Simulation summary

According to r2SCAN, Cr<sub>3</sub>S<sub>4</sub> (Fd-3m) has a mean atomic volume of 18.2 A^3/atom. In the lab, Cr3S4 (C2/m) shows a volume of 15.71 Å³/atom (diffraction).
According to r2SCAN, LiSc<sub>3</sub>Ru<sub>2</sub> (P4/mmm) has a mean atomic volume of 18.8 A^3/atom.
According to r2SCAN+rVV10, BaScTe<sub>2</sub> (R-3m) has a mean atomic volume of 32.4 A^3/atom.
At the r2SCAN level, LaZn<sub>2</sub>Al<sub>2</sub> (I4/mmm) shows a mean atomic volume of 20.1 A^3/atom. As measured, it has a volume of 20.29 Å³/atom (diffraction).
At the r2SCAN+rVV10 level, Rb8CmO6 (P-1) shows a mean atomic volume of 21.9 A^3/atom.
At the r2SCAN+U level, MgSnVCl<sub>6</sub> (P-31c) shows a mean atomic volume of 24.6 A^3/atom.
According to r2SCAN, Ni4InSb12 (Im-3) has a mean atomic volume of 23.3 A^3/atom.
At the r2SCAN level, Sc<sub>3</sub>MnNi<sub>8</sub> (R3m) shows a mean atomic volume of 13.1 A^3/atom.
At the r2SCAN+rVV10 level, tin(II) bromide iodide (P3m1) shows a mean atomic volume of 37.0 A^3/atom.
According to r2SCAN, Cu<sub>3</sub>P<sub>11</sub> (Cm) has a mean atomic volume of 18.0 A^3/atom.
At the r2SCAN+rVV10 level, Ti<sub>3</sub>VTe<sub>6</sub> (R-3) shows a mean atomic volume of 25.4 A^3/atom.
According to r2SCAN, CeYP<sub>2</sub> (R-3m) has a mean atomic volume of 24.4 A^3/atom.
At the r2SCAN level, K<sub>4</sub>Ac<sub>3</sub>PuO<sub>8</sub> (R-3m) shows a mean atomic volume of 19.4 A^3/atom.
At the r2SCAN level, Sc<sub>2</sub>NpPuO<sub>8</sub> (Cmmm) shows a mean atomic volume of 13.3 A^3/atom.
According to r2SCAN, NdMn<sub>12</sub> (I-4m2) has a mean atomic volume of 16.4 A^3/atom. In experiments on NdMn12 (I4/mmm), the volume is 13.87 Å³/atom (diffraction).
According to r2SCAN, LuYO<sub>3</sub> (Pnma) has a mean atomic volume of 13.5 A^3/atom.